Computed values

Calculations on CrF3 [Imma] with r²SCAN+U yield a volume of 13 Å³ per atom.

With r²SCAN+U, we obtain for Ba2CoMnO6 [P63mc, no. 186] a total magnetic moment per atom of 0.0 μ_B/atom.

Calculations on As2Ba3Hg2Mn2 [I4/mmm, no. 139] with r2SCAN yield a total magnetic moment per atom of 0.0 μ_B/atom.

Calculations on AsB2IrSc4 [I4/mcm, no. 140] with r2SCAN yield a maximum atomic magnetic moment μ_max of 0.04 μB, a J_s of 0.04 T and an unsigned degree of spin polarisation at E_F of 5 %.

With r2SCAN, we obtain for FeSi2 (iron disilicide) [P4/mmm, no. 123] a B_0 of 197 GPa. Measurements on it find a bulk modulus of 182 GPa (α).

Calculations on AuBa2P [I41/amd, no. 141] with r2SCAN yield a volume of 37 Å³ per atom.

With r2SCAN, we obtain for CsCl-type LiTl a volume of 20 Å³ per atom. As measured, it has a volume of 20.27 Å³/atom (diffraction).

With r2SCAN, we obtain for CuNi3 [R-3m, no. 166] a mass density of 9.28 g/cm³, a formation energy with respect to competing phases of 26 meV atom⁻¹, a cohesion energy of 4.44 eV atom⁻¹ and a density of states at the Fermi level of 1.02 per eV per atom.

With r2SCAN, we obtain for AgCd3CsS4 [R3m, no. 160] a total magnetic moment per atom of 0.0 μ_B/atom.

With r²SCAN+U, we obtain for Ba2MoNbO6 [P42/mmc, no. 131] a mass density of 6.66 g/cm³ and a formation energy with respect to competing phases of 37 meV atom⁻¹.

Calculations on B2Be3N4 [P63/mmc, no. 194] with r2SCAN yield a total magnetic moment per atom of 0.0 μ_B/atom.

With r²SCAN linear response, mean field, we obtain for MnZn2As2 [P-4m2] a Néel temperature in the mean-field approximation (linear response) of 405 K.